According to DFT-PBEsol, GeSi7C2 (R3m) (-2% biaxial strain in the (0001) plane) has a volume of 15.7 Å³ per atom.

According to r2SCAN+D3(BJ), ZrTe2 (R-3m) (+2.4% uniaxial strain along [11-20]) has a volume of 32.4 Å³ per atom.

According to DFT (LDA), monoclinic Sn<sub>5</sub>PbSe<sub>6</sub> (C2/m) has a volume of 26.0 Å³ per atom.

According to DFT-HSE06, VWRh6 (P4/mmm) has a volume of 13.5 Å³ per atom.

According to HISS, monoclinic LiMg<sub>2</sub> (C2/c) has a volume of 21.8 Å³ per atom.

According to DFT-r2SCAN, wurtzite cadmium(II) telluride ((11-20) in-plane biaxial strain of +3%) has a volume of 36.4 Å³ per atom. As measured, unstrained CdTe (F-43m) has a volume of 34.01 Å³/atom (diffraction).

At the PET-OMAD-S+D3(BJ) (machine-learned potential) level, hexagonal MoWS<sub>4</sub> (P-6m2) shows a volume of 16.4 Å³ per atom.

According to DFT-PBEsol, beta-strontium carbodiimide has a volume of 16.9 Å³ per atom. Measurements on SrCN2 (R-3m) find a volume of 17.12 Å³/atom (293 K, diffraction).

According to DFT-PBEsol, monoclinic InCaO<sub>2</sub>I (C2/m) has a volume of 20.2 Å³ per atom.

According to MACE-MPA-0 (machine-learned potential), tetragonal ZnMgTi<sub>2</sub>La<sub>4</sub>N<sub>2</sub> (I4/mmm) has a volume of 22.8 Å³ per atom.

At the PET-OMat-S (machine-learned potential) level, 33R-SiC (R3m) (+0.5% biaxial strain in the (11-20) plane) shows a volume of 10.6 Å³ per atom. In experiments on unstrained SiC (P3m1), the volume is 10.35 Å³/atom (diffraction).

According to DFT (LDA), Au3TaSe4 (P-43m) has a volume of 26.4 Å³ per atom.

According to BEEF-vdW, hexagonal Al<sub>5</sub>Ag (P-62m) has a volume of 17.0 Å³ per atom.

At the DFT-HSE06 level, tetragonal Mo<sub>5</sub>V<sub>3</sub> (P4/mmm) ((001) in-plane biaxial strain of -1.5%) shows a volume of 14.1 Å³ per atom.

According to DFT-HSE06, γ-titanium monoaluminide (P4/mmm) has a volume of 16.0 Å³ per atom.

At the DFT-PBEsol level, orthorhombic Sn<sub>2</sub>MgS<sub>2</sub>Se (Immm) shows a volume of 22.7 Å³ per atom.

According to MACE-MPA-0 (machine-learned potential), CaCu2GeSi (I4mm) has a volume of 17.2 Å³ per atom.

According to PET-MAD-S 1.6 (machine-learned potential), monoclinic Al<sub>2</sub>Ca<sub>3</sub>As<sub>4</sub> (C2/c) ((010) in-plane biaxial strain of -1.2%) has a volume of 23.8 Å³ per atom.

According to DFT-PBEsol, hexagonal CuPtMo (P-6m2) has a volume of 13.9 Å³ per atom.

According to DFT-r2SCAN, tetragonal GaMn<sub>2</sub>AgSe<sub>4</sub> (I-42m) (remark: not the ground state) has a volume of 25.2 Å³ per atom.

According to PBEsol+SOC, trigonal Th<sub>2</sub>N<sub>2</sub>Se (P-3m1) (+2% [1-100] uniaxial strain) has a volume of 19.8 Å³ per atom.

At the SOGGA level, RuB (P63/mmc) shows a volume of 9.9 Å³ per atom.

At the DFT (LDA) level, rhombohedral boron monoselenide (BSe) (R3m) shows a volume of 15.8 Å³ per atom.

At the DFT-PBEsol level, GeS2 (I-42d) (-2.4% uniaxial strain along [110]) shows a volume of 23.1 Å³ per atom. As measured, unstrained GeS2 (I-42d) has a volume of 22.88 Å³/atom (diffraction).

At the DFT-HSE06 level, tetragonal Zn<sub>2</sub>AuMg (I4/mmm) shows a volume of 16.0 Å³ per atom.

At the PET-OMat-S (machine-learned potential) level, tetragonal B<sub>2</sub>NP (P-4m2) ((110) in-plane biaxial strain of -1.2%) shows a volume of 8.5 Å³ per atom.

According to EAM (force field), cubic AlWTi<sub>2</sub> (Fm-3m) has a volume of 17.6 Å³ per atom.

At the DFT-PBEsol level, Hf2WAl3 (R-3m) (-1.5% uniaxial strain along [0001]) shows a volume of 17.1 Å³ per atom.

According to PET-OMat-S (machine-learned potential), BaSrIn2Al2 (P4mm) has a volume of 30.7 Å³ per atom.

According to DFT-r2SCAN, Ag2HgSnS4 (I-42m) (+0.5% uniaxial strain along [001]) has a volume of 24.7 Å³ per atom.

According to SOGGA, infinite-layer CuCaO<sub>2</sub> ((100) in-plane biaxial strain of +1%) has a volume of 11.6 Å³ per atom.

At the DFT-PBEsol level, triclinic TeSe<sub>3</sub>O (P1) ((010) in-plane biaxial strain of +2%) shows a volume of 24.7 Å³ per atom.